Simulation summary

When high quartz (SiO<sub>2</sub>) is calculated with mBJ, the calculated band gap is 8.59 eV. As measured, SiO2 (amorphous, fused silica) has a band gap of 9.0 eV (298 K).
We ran WC on monoclinic TaW<sub>7</sub> intermetallic in P2/m (-2.25% uniaxial strain along [001]) and found that its calculated band gap is 0.00 eV.
We ran r²SCAN+D3(BJ) on monoclinic magnesium tin oxide MgSn<sub>5</sub>O<sub>6</sub> in Pm (at 5 GPa) and found that its calculated band gap is 0.67 eV.
We ran PBE on monoclinic SnSi<sub>3</sub>O<sub>8</sub> in C2/m (-1% biaxial strain in the (010) plane) and found that its calculated band gap is 3.16 eV.
When a 2D sheet of magnesium tin oxide Mg<sub>3</sub>SnO<sub>4</sub> is calculated with HSE06, the calculated band gap is 3.14 eV.
We ran WC on cubic PbTiO3 in Pm-3m and found that its calculated band gap is 1.62 eV.
When 3C-BaCrO<sub>3</sub> is calculated with HSE06 (remark: not the ground state), the calculated band gap is 0.00 eV.
We ran HSE06@PBE on tetragonal magnesium chloride MgCl<sub>2</sub> in P4<sub>2</sub>/mnm and found that its calculated band gap is 6.13 eV. Measurements on MgCl2 (R-3m) find a band gap of 7.5 eV (estimated from Cl K X-ray emission and absorption spectra).